First-principles data

WRu₂Co₃ (P3m1, no. 156) by MACE-MPA-0 (machine-learned potential) => bulk modulus 244 GPa
C (carbon) (Fd3̄m, no. 227), -3% [001] uniaxial strain by LDA => volume 5.4 Å³/atom; vs experimental value: unstrained C (Fd-3m): volume 5.67 Å³/atom (diffraction)
ordered Na₀.₅Li₀.₅BO₂ (I4̄, no. 82), -2.4% [110] uniaxial strain by PET-OMat-S (machine-learned potential) => energy relative to the unstrained cell 2.746 meV/atom, uniaxial stress, positive in tension -4.410 GPa
MgZnTe2 (Cm), Cm order with 54% unlike pairs by LDA => volume 30.1 Å³/atom
ordered Ta₁.₅Nb₁.₅Si₂ (Amm2, no. 38), biaxially strained by +0.8% in the (001) plane by PBE => lattice constant a 3.549 Å, lattice constant b 9.606 Å, lattice constant c 9.460 Å, density 9.618 g/cm³, mean distance to the nearest neighbour 2.554 Å, shortest distance from Ta to its first shell of neighbours 2.607 Å
TaNb₅N₆ (Imm2, no. 44), -2% [001] uniaxial strain by SevenNet-0 (machine-learned potential) => volume 11.0 Å³/atom
ordered Ge₂.₅Sn₀.₅N₄ (Pm, no. 6), biaxially strained by +0.5% in the (100) plane by PBE => volume 13.5 Å³/atom
ordered Hf₀.₅Ti₀.₅Sn₀.₅Si₀.₅O₄ (I4̄m2, no. 119), at 16 GPa by r2SCAN => volume 10.7 Å³/atom